Calculated properties

| compound | space group | system | theory | remark | result | measured |
|---|---|---|---|---|---|---|
| Al<sub>4</sub>Ga<sub>2</sub>P<sub>3</sub>Sb<sub>3</sub> | Pmm2, #25 | - | GGA-PBEsol | - | formation energy from the elements -0.24 eV atom⁻¹ | - |
| HgCa<sub>2</sub>O<sub>3</sub> | Immm, #71 | - | MACE-MPA-0 (machine-learned potential) | without LO-TO splitting | maximum zone-center phonon frequency (no LO-TO splitting) 358 cm^-1 | - |
| ordered W<sub>0.5</sub>Mo<sub>0.5</sub>O<sub>3</sub> | - | 2D form, -0.8% in-plane biaxial strain | TASK | - | hole effective mass (harmonic mean over directions) 1.140 m0 | - |
| MnCrTa<sub>2</sub> | Fm-3m, #225 | - | SCAN+rVV10 | - | average DOS within approximately ±0.2 eV of the Fermi level 0.792 states/eV per atom; average v<sub>F</sub> 4.079 10⁵ m/s | - |
| Hf2TiS2Se4 | P3m1 | - | DFT-LDA | - | average DOS within approximately ±0.2 eV of the Fermi level 0.155 states/eV per atom | - |
| BiSn<sub>3</sub>Cu<sub>4</sub>Ba<sub>2</sub> | P-4m2, #115 | (100) biaxial strain, ε<sub>∥</sub> = +2%, ε<sub>⊥</sub> = 0 | HSE06 hybrid DFT | doubtful | average DOS within approximately ±0.2 eV of the Fermi level 0.462 states/eV per atom | - |
| CdMnSc<sub>2</sub>C | P4/mmm, #123 | - | HSE06 hybrid DFT | not the ground state; doubtful | calculated band gap 0.00 eV | - |
| Au<sub>7</sub>Co<sub>3</sub> | C2/m, #12 | - | MACE-MPA-0 (machine-learned potential) | - | formation energy from the elements 0.22 eV atom⁻¹ | - |
| ordered Nb<sub>0.75</sub>Ta<sub>0.25</sub>Ru | P4/mmm, #123 | - | WC | - | calculated band gap 0.00 eV | - |
| CoIr<sub>9</sub>Ru<sub>2</sub> | P4/mmm, #123 | biaxially strained by -1.2% in the (001) plane | GGA-PBEsol | - | out-of-plane strain ε<sub>⊥</sub> for the (001) orientation 0.973 % | - |
| Sb2Se2Te | R-3m | -1% uniaxial strain along [11-20] | rVV10 | - | cell volume per atom 29.9 Å^3/atom | unstrained Sb2Se2Te (R3m): volume 28.79 Å³/atom (diffraction) |
| ordered Cu<sub>4</sub>Sn<sub>0.5</sub>Ge<sub>0.5</sub> | P422, #89 | uniaxially strained by -0.5% along [110] | r2SCAN meta-GGA | - | mean transverse normal strain 0.176 % | - |
| BiPd<sub>5</sub> | Cmme, #67 | uniaxially strained by +2.25% along [100] | HSE06 hybrid DFT | - | average DOS within approximately ±0.4 eV of the Fermi level 0.409 states/eV per atom; elastic strain energy 2.355 meV atom⁻¹; longitudinal stress in uniaxial tension (+) or compression (−) 1.988 GPa | - |
| Mo<sub>4</sub>ZrHfO<sub>16</sub> | C2, #5 | (001) biaxial strain, ε<sub>∥</sub> = +1%, ε<sub>⊥</sub> = 0 | GW (G0W0@r2SCAN) | - | calculated band gap 4.54 eV | - |
| SnCd<sub>2</sub>Pb<sub>2</sub>S<sub>5</sub> | I4mm, #107 | biaxially strained by -1% in the (110) plane | HSE06 hybrid DFT | - | cell volume per atom 23.8 Å^3/atom | - |
| Al<sub>3</sub>Co<sub>4</sub>Ti | I4/mmm, #139 | P = 9 GPa | r2SCAN meta-GGA | - | total magnetic moment per atom 0.16 μB per atom | - |